| Formula | Space group | Case | Theory | Remark | Result | measured |
|---|---|---|---|---|---|---|
| trigonal BaGeTeO₆ | P312 | temperature: 300 | DFT-HSE06 | - | lattice thermal conductivity along c at 300 K by the Boltzmann equation in HSE06 4.24 W/(m K) | - |
| tetragonal CdAg₂SiTe₄ | I-42m | - | r2SCAN+rVV10 | - | lattice thermal conductivity in its best direction at 300 K by the Boltzmann equation in r2SCAN 0.81 W/(m K) | - |
| monoclinic HgAg₂GeTe₂Se₂ | C2 | - | r2SCAN+rVV10 | - | formation energy -0.15 eV/atom | - |
| hexagonal Ga₂InNi₃(30-31) | P6/mmm | non-spin-polarized | DFT-r2SCAN | - | work function 4.46 eV | - |
| triclinic Ca₂CuP₂O₈ | P-1 | - | r2SCAN+U | - | free path beyond which half of the heat is carried at 300 K by the Boltzmann equation in r2SCAN+U 2.8 nm; share of the heat-carrying phonons' scattering that is by four-phonon collisions at 300 K by the Boltzmann equation in r2SCAN+U 26.0 % | - |
| Ag4Bi2O5 | Pnna | - | r2SCANh | - | computed band gap 2.78 eV | - |
| monoclinic CdCu₂GeTe₂S₂ | C2 | - | HSEsol | - | computed band gap 1.14 eV | - |
| orthorhombic TaHfC | Pnma | - | DFT-r2SCAN | - | magnetic moment 0.00 μB/atom | - |
| orthorhombic Pb₇SiO₁₆ | Immm | - | DFT-r2SCAN | - | density 9.07 g/cm³; energy above competing phases 93 meV/atom; cohesive energy 4.04 eV/atom | - |
| dolomite-type SrSn(BO3)2 | R-3 | (10-14) surface | DFT-r2SCAN | - | surface energy 0.86 J/m2 | - |
| orthorhombic PdZr₃C | Cmcm | - | DFT-HSE06 | without scattering by electrons; metallic, and in good metals electrons carry most of the heat; the lattice part leaves out scattering by electrons, so may be too high | lattice thermal conductivity along a at 300 K by the Boltzmann equation in HSE06 10.25 W/(m K); lattice thermal conductivity along b at 300 K by the Boltzmann equation in HSE06 4.36 W/(m K); lattice thermal conductivity along c at 300 K by the Boltzmann equation in HSE06 7.80 W/(m K); mean lattice thermal conductivity with one isotope of each element at 300 K by the Boltzmann equation in HSE06 8.12 W/(m K); lattice thermal conductivity in its best direction at 300 K by the Boltzmann equation in HSE06 10.25 W/(m K) | - |
| triclinic AuSCl | P-1 | - | HSE06+D3 | - | magnetic moment 0.00 μB/atom | - |
| Ga2BiAs | I-42d | - | Boltzmann equation in r2SCAN+rVV10 | without scattering by electrons | ratio of the best direction's lattice thermal conductivity to the worst's at 300 K by the Boltzmann equation in r2SCAN 1.11; lattice thermal conductivity in its worst direction at 300 K by the Boltzmann equation in r2SCAN 10.38 W/(m K); mean lattice thermal conductivity at 300 K by the Boltzmann equation in r2SCAN 11.11 W/(m K) | - |
| NbNi5Cu2 | I4/mmm | - | DFT-r2SCAN | - | volume 11.5 Å³/atom | - |
| tetragonal Al₂GaMn | I4/mmm | - | DFT-r2SCAN | - | volume 14.6 Å³/atom | - |
| monoclinic Cs₂GeSe₃(11-1) | C2/m | - | r2SCAN+rVV10 | - | ionization potential 4.41 eV | - |
| tetragonal Al₇ZnSr₂ | P-4m2 | - | DFT-r2SCAN | - | density 3.27 g/cm³; energy above competing phases 18 meV/atom; cohesive energy 3.29 eV/atom; states at Fermi level 0.21 per eV per atom | - |
| cubic GaIn₃O₆ | Ia-3 | temperature: 300, grain: 20, mass of: Ga, mass: 50.9 | Boltzmann equation in PET-MAD, on a structure that the potential relaxed and DFT didn't, with Ga's mass set to 50.9 | - | mean lattice thermal conductivity in grains of 20 nm at 300 K by the Boltzmann equation in a learned potential, with one element's mass changed 2.83 W/(m K) | - |
| triclinic Mn₃Na₂O₇ | P-1 | - | DFT-r2SCAN | - | volume 11.3 Å³/atom | volume = 11.43 Å³/atom (diffraction) |
| tetragonal TiHf₃Ba₄O₁₂ | P4/mmm | - | G0W0@r2SCAN, with spin-orbit coupling where it matters, averaged at 300 K, over all directions | - | mean hole mass by G0W0 1.77 mₑ | - |
| Tl2Cu2ZrTe4 | C222 | - | AMSET without the carriers' screening of phonons (r2SCAN's bands fitted to HSE06's, with spin-orbit coupling) | - | mobility of electrons at 600 K by AMSET 13 cm²/(V s); peak power factor with electrons at 600 K by AMSET 6.2 μW/(cm K²); Seebeck coefficient with 10¹⁹ electrons per cm³ at 600 K by AMSET -351 μV/K; peak figure of merit with electrons at 600 K for an assumed lattice 0.28; mobility of electrons at 600 K by AMSET along the second-best axis 12 cm²/(V s); rate at which polar phonons scatter electrons in the pure crystal at 600 K 264.0 per ps | - |
| rhombohedral Hf₅Ga₂N₃ | R-3m | - | DFT-r2SCAN | - | bulk modulus 186 GPa | - |
| orthorhombic Pt₂Ge₃(310) | Pnma | - | DFT-r2SCAN | - | work function 4.73 eV | - |
| downeyite (selenium dioxide) | - | - | r2SCAN+rVV10 | - | shear modulus 15 GPa; Young's modulus 38 GPa | - |
| spinel magnesium indium sulfide | - | - | a model fitted to full electron-phonon transport (PBEsol, on bands fitted to HSE06's, with spin-orbit coupling) | - | best power factor with holes, as a mean over directions, by a model fitted to full matrix elements 11 μW/(cm K²) | - |
| orthorhombic NiRb₂P₂ | Cmcm | - | r2SCAN+rVV10 | - | lattice thermal conductivity in its best direction at 300 K by the Boltzmann equation in r2SCAN 1.84 W/(m K) | - |
| trigonal SnZrSe₄ | P-3m1 | - | evGW0 | - | computed band gap 1.28 eV | - |
| rhombohedral Ga₂Zn₃Se₆ | R3 | - | DFT-HSE06 | - | formation energy -0.79 eV/atom | - |
| theta-tantalum nitride | P-6m2 | - | DFT-r2SCAN | - | magnetic moment 0.00 μB/atom | - |
| orthorhombic VRb₂O₃ | Cmcm | - | r2SCAN+U | - | shear modulus 29 GPa; Young's modulus 74 GPa | - |
| orthorhombic Cu₃Sc | Pmmn | - | DFT-r2SCAN | - | shear modulus 40 GPa; Young's modulus 107 GPa | - |
| cubic Hg₄K₃F₁₂ | Im-3 | - | G0W0@r2SCAN | - | narrowing of the bands at the Fermi level by G0W0 from r2SCAN -7 %; occupied bandwidth by G0W0 from r2SCAN 6.60 eV; quasiparticle weight Z at the Fermi level by G0W0 from r2SCAN 0.509 | - |